Computed values

Compound & Symmetry & System & Method & Cell volume per atom [A^3/atom] & measured \\
\hline
Ga3AlTeSe3 & P3m1 & +1.5% biaxial strain in the (0001) plane & r²SCAN+D3(BJ) & 27 & - \\
GaB4Sb3P2 & R3m & - & GGA-PBEsol & 17 & - \\
ZnSnO$_2$ & Imma, orthorhombic & - & MACE-MPA-0+D3(BJ) (machine-learned potential) & 17 & - \\
LaAu$_2$Cd$_2$ & I4/mmm, tetragonal & - & MACE-MPA-0 (machine-learned potential) & 24 & - \\
Ga$_3$AlPSb$_3$ & R3m, rhombohedral & - & GGA-PBEsol & 27 & - \\
C$_{16}$H$_{11}$N$_3$ & P-1, triclinic & P = 2 GPa & rVV10 & 9 & C16H11N3 (P-1) at ambient pressure: volume 9.89 Å³/atom (293 K, diffraction) \\
HfSeI$_2$ & R3m, rhombohedral & - & r²SCAN & 36 & - \\
BaNiGe$_2$ & Cmcm, orthorhombic & - & GGA-PBEsol & 21 & - \\